Calculated properties

crystal	symmetry	case	functional	remark	calculated E_gap [eV]	experiment
ordered MoS1.5Se0.5	-	sheet, -0.5% biaxial strain in its plane	PBEsol	-	1.76	-
Zn3Cd2MgO6	P3m1	-1% biaxial strain in the (0001) plane	PBE	-	0.27	-
HgLi6O4	P42/nmc	-	HSE06	-	3.29	-
ordered Hf0.5Zr0.5O2	P-4m2	at 4 GPa	HSE06@PBE	-	6.27	-
Al3ScO6	P-3m1	-	HSEsol	-	5.96	-
Sn2HgCa	P4/mmm	-	optB88-vdW	-	0.00	-
Ga2NiLa	Cmmm	at 12 GPa	LAK	-	0.00	-
ordered InSb0.5As0.5	I-42d	-	r2SCAN+D3(BJ)	doubtful: so small a gap may close between the k-points	0.07	InSb0.5As0.5 (alloy, zinc blende, F-43m): band gap = 0.11 eV (film, 5 K, magneto-infrared transmission)
Mg3ZnO4	R-3m	-	TPSS	-	3.67	-
Zr3Ge3N8	R3	-	PBE	-	2.08	-
CuAg2Co5	P3m1	-	PBEsol	-	0.00	-
ordered In0.5Ga0.5Se	R3m	-0.8% biaxial strain in the (0001) plane	PBE0@PBE	-	1.51	-